Computed values

## tetragonal LaSCl (lanthanum sulfide chloride) in P4/nmm
HSE06@PBE results
theoretical smallest direct gap: 2.057 eV

## cubic boron arsenide, ε_biax = -1.2% in the (001) plane
PBE0@PBE results
theoretical smallest direct gap: 4.652 eV
expt.: unstrained BAs (F-43m): smallest direct gap 4.12 eV (298 K, ellipsometry)

## tetragonal SnGeSi4 in I-4m2
LDA results
theoretical smallest direct gap: 0.272 eV

## orthorhombic BN (boron nitride) in Fmm2, ε_biax = +1% in the (010) plane
LDA results
theoretical smallest direct gap: 4.380 eV
expt.: BN (hexagonal (h-BN), P63/mmc): smallest direct gap 6.45 eV (film, doped, 300 K, photocurrent excitation spectroscopy)

## marcasite-type osmium diphosphide
PBE0 results
theoretical smallest direct gap: 2.520 eV

## tetragonal Al2GaBN4 in I-42m, ε_biax = +1.6% in the (100) plane
HSE06@PBE results
theoretical smallest direct gap: 4.302 eV

## tetragonal ordered ZnS0.5Se0.5 in P-4m2
PBE0@PBE results
theoretical smallest direct gap: 3.490 eV

## cubic AlLiSi in F-43m, (110)-plane biaxial strain: +2%, cell clamped out of plane
HSE06 results
theoretical smallest direct gap: 2.080 eV